| formula | symmetry | case | theory | remark | result | lab value |
|---|---|---|---|---|---|---|
| CsPdO6I | P312 | - | DFT-HSE06 | - | unit-cell edge length a 5.134 Å; c 6.885 Å; D_calc 4.884 g/cc; mean NN distance 2.028 Å | - |
| TiAgB | Cmcm | ε_biax = +2.4% in the (100) plane | DFT-r2SCAN | - | unit-cell edge length a 3.261 Å; length of lattice vector b 15.13 Å; c 3.133 Å; D_calc 7.155 g/cc; mean NN distance 2.205 Å; smallest first-neighbour distance of boron 1.789 Å | - |
| ZrTi2VN4 | R3m | - | DFT-r2SCAN | - | unit-cell edge length a 3.043 Å; c 29.63 Å; D_calc 6.163 g/cc; mean NN distance 2.127 Å | - |
| cubic CdF2 | - | - | DFT-r2SCAN | - | unit-cell edge length a 5.403 Å; D_calc 6.333 g/cc; mean NN distance 2.340 Å; average distance d_avg from Cd to the 8 nearest atoms 2.340 Å | a = 5.389 Å (fluorite), density = 6.33 g/cm³ (298 K) |
| SiP | R3m | - | r2SCAN+D3(BJ) | - | unit-cell edge length a 3.504 Å; c 22.86 Å; D_calc 2.421 g/cc; mean NN distance 2.254 Å | SiP (Cmc21): density = 2.4 g/cm³ (powder) |
| OsHBr6 | C2/m | P = 2 GPa | r2SCAN+D3(BJ) | - | unit-cell edge length a 6.277 Å; length of lattice vector b 10.72 Å; c 6.215 Å; D_calc 5.750 g/cc; mean NN distance 2.151 Å | - |
| K4H3F | I4/mmm | P = 1.5 GPa | DFT-r2SCAN | - | unit-cell edge length a 5.410 Å; c 10.86 Å; D_calc 1.863 g/cc; mean NN distance 2.674 Å; smallest first-neighbour distance of hydrogen 2.705 Å; maximum distance from H to its first-shell neighbors 2.811 Å | - |
| Ag3PO4 | P-3m1 | +1% uniaxial strain along [11-20] | DFT-HSE06 | - | unit-cell edge length a 6.825 Å; c 5.724 Å; D_calc 5.976 g/cc; mean NN distance 1.814 Å; smallest first-neighbour distance of silver 2.258 Å; maximum distance from Ag to its first-shell neighbors 2.677 Å | unstrained Ag3PO4 (P-43n): density = 6.4 g/cm³ |
| V2AlC MAX phase | P63/mmc | - | DFT-r2SCAN | - | unit-cell edge length a 2.886 Å; c 13.12 Å; D_calc 4.945 g/cc; mean NN distance 2.188 Å; closest interatomic contact involving vanadium 2.009 Å | a = 2.91, c = 13.14 Å (powder, XRD), density = 4.81 g/cm³ (polycrystal) |
| Ag2CuIn | Imm2 | - | DFT-r2SCAN | - | unit-cell edge length a 4.031 Å; length of lattice vector b 4.186 Å; c 8.008 Å; D_calc 9.686 g/cc; mean NN distance 2.830 Å | - |
| MgScNi4 | F-43m | - | DFT-r2SCAN | - | unit-cell edge length a 6.786 Å; D_calc 6.462 g/cc; mean NN distance 2.528 Å; average distance d_avg from Ni to the 6 nearest atoms 2.399 Å | - |
| Pd3In | Pm-3m | - | DFT-r2SCAN | - | unit-cell edge length a 3.999 Å; D_calc 11.27 g/cc; mean NN distance 2.828 Å | - |
| GaB2NAs2 | P3m1 | P = 1.5 GPa | DFT-HSE06 | - | unit-cell edge length a 3.308 Å; c 8.163 Å; D_calc 5.479 g/cc; mean NN distance 1.875 Å; smallest first-neighbour distance of nitrogen 1.559 Å; maximum distance from N to its first-shell neighbors 1.559 Å | - |
| Mg4ZnSe5 | R3m | +1.5% uniaxial strain along [1-100] | DFT-HSE06 | - | unit-cell edge length a 4.211 Å; c 51.04 Å; D_calc 3.581 g/cc; mean NN distance 2.545 Å; smallest first-neighbour distance of magnesium 2.563 Å; maximum distance from Mg to its first-shell neighbors 2.583 Å | - |
| 2H delafossite CuAlO2 | - | P = 8 GPa | DFT-r2SCAN | - | unit-cell edge length a 2.796 Å; c 11.23 Å; D_calc 5.350 g/cc; mean NN distance 1.855 Å; smallest first-neighbour distance of aluminum 1.879 Å; maximum distance from Al to its first-shell neighbors 1.879 Å | CuAlO2 (P63/mmc) at ambient pressure: a = 2.858, c = 11.293 Å (diffraction); CuAlO2 (delafossite, R-3m) at ambient pressure: density = 5.06 g/cm³ |
| MgLa2Al7 | P-4m2 | - | DFT-r2SCAN | - | unit-cell edge length a 4.393 Å; c 11.31 Å; D_calc 3.735 g/cc; mean NN distance 2.765 Å | - |
| GaAl2P2Sb | I-4m2 | P = 2 GPa | DFT-r2SCAN | - | unit-cell edge length a 3.991 Å; c 17.01 Å; D_calc 3.768 g/cc; mean NN distance 2.416 Å; smallest first-neighbour distance of gallium 2.388 Å; maximum distance from Ga to its first-shell neighbors 2.388 Å | - |
| Be5CdTe6 | P31m | - | DFT-r2SCAN | - | unit-cell edge length a 7.086 Å; c 6.741 Å; D_calc 5.229 g/cc; mean NN distance 2.477 Å; average distance d_avg from Be to the 4 nearest atoms 2.466 Å | - |
| GeSi3 | P3m1 | -2.4% biaxial strain in the (0001) plane | DFT-r2SCAN | - | unit-cell edge length a 3.773 Å; c 6.441 Å; D_calc 3.281 g/cc; mean NN distance 2.335 Å; smallest first-neighbour distance of germanium 2.345 Å; maximum distance from Ge to its first-shell neighbors 2.403 Å | - |
| ordered ZrS1.5Te0.5 | P3m1 | ε_biax = +1% in the (0001) plane | r2SCAN+rVV10 | - | unit-cell edge length a 3.782 Å; c 12.19 Å; D_calc 4.466 g/cc; mean NN distance 2.629 Å; smallest first-neighbour distance of sulfur 2.546 Å; maximum distance from S to its first-shell neighbors 2.593 Å | - |
| B2 ZrRu | Pm-3m | - | DFT-PBEsol | - | unit-cell edge length a 3.232 Å; D_calc 9.454 g/cc; mean NN distance 2.799 Å; average distance d_avg from Zr to the 8 nearest atoms 2.799 Å | a = 3.25 Å (diffraction) |
| Pt5Al | P4/mmm | - | DFT-r2SCAN | - | unit-cell edge length a 2.795 Å; c 11.47 Å; D_calc 18.58 g/cc; mean NN distance 2.690 Å | - |
| TiF | R-3m | P = 3 GPa | r2SCAN+D3(BJ) | - | unit-cell edge length a 2.926 Å; c 20.03 Å; D_calc 4.486 g/cc; mean NN distance 2.081 Å; smallest first-neighbour distance of fluorine 2.081 Å; maximum distance from F to its first-shell neighbors 2.081 Å | - |
| L21 FeCo2Ge | - | uniaxial strain ∥ [111]: +1.6% | DFT-r2SCAN | - | unit-cell edge length a 5.719 Å; D_calc 8.748 g/cc; mean NN distance 2.466 Å; smallest first-neighbour distance of germanium 2.465 Å; maximum distance from Ge to its first-shell neighbors 2.510 Å; mean lateral strain ε_lat -0.376 % | unstrained FeCo2Ge (Fm-3m): a = 5.738 Å |
| AlB5P5As | Pm | uniaxial strain ∥ [010]: +1% | DFT-r2SCAN | - | unit-cell edge length a 5.831 Å; length of lattice vector b 3.356 Å; c 8.256 Å; D_calc 3.195 g/cc; mean NN distance 2.018 Å; smallest first-neighbour distance of phosphorus 1.966 Å | - |
| Cs2CdSnCl6 | Fm-3m | - | DFT-HSE06 | - | unit-cell edge length a 10.89 Å; D_calc 3.654 g/cc; mean NN distance 2.900 Å | - |
| orthorhombic MoB | - | - | DFT-r2SCAN | - | unit-cell edge length a 3.146 Å; length of lattice vector b 8.497 Å; c 3.082 Å; D_calc 8.606 g/cc; mean NN distance 2.081 Å; smallest first-neighbour distance of boron 1.846 Å | a = 3.142, b = 8.496, c = 3.072 Å (on the paper's own axes), density = 8.4 g/cm³ (β) |
| TiV2Co6Sn3 | Immm | at 4 GPa | DFT-r2SCAN | - | unit-cell edge length a 4.203 Å; length of lattice vector b 5.998 Å; c 12.62 Å; D_calc 8.974 g/cc; mean NN distance 2.573 Å; smallest first-neighbour distance of tin 2.569 Å | - |
| Mn2Fe2PdNi | P2/m | - | DFT-r2SCAN | doubtful: two programs disagree under PBEsol | unit-cell edge length a 4.642 Å; mean NN distance 2.557 Å | - |
| ZrTi2SnS8 | P2/m | - | r2SCAN+D3(BJ) | - | unit-cell edge length a 6.146 Å; length of lattice vector b 3.545 Å; c 11.63 Å; D_calc 3.684 g/cc; mean NN distance 2.490 Å; conventional-cell β 90.75 ° | - |
| wurtz-stannite Cu2ZnSiS4 | - | ε_biax = +0.75% in the (001) plane | DFT-r2SCAN | - | unit-cell edge length a 7.367 Å; length of lattice vector b 6.458 Å; c 6.090 Å; D_calc 3.998 g/cc; mean NN distance 2.205 Å; smallest first-neighbour distance of copper 2.279 Å | Cu2ZnSiS4 (Pmn21): a = 7.437, b = 6.4, c = 6.139 Å (single crystal, 296 K, single-crystal X-ray diffraction, on the paper's own axes); unstrained Cu2ZnSiS4 (orthorhombic wurtz-stannite, Pmn21): density = 3.97 g/cm³ (calculated from X-ray cell) |
| KInGe2O6 | C2/c | - | DFT-r2SCAN | - | unit-cell edge length a 10.35 Å; length of lattice vector b 9.528 Å; c 5.636 Å; D_calc 4.891 g/cc; mean NN distance 1.876 Å; conventional-cell β 105.0 ° | - |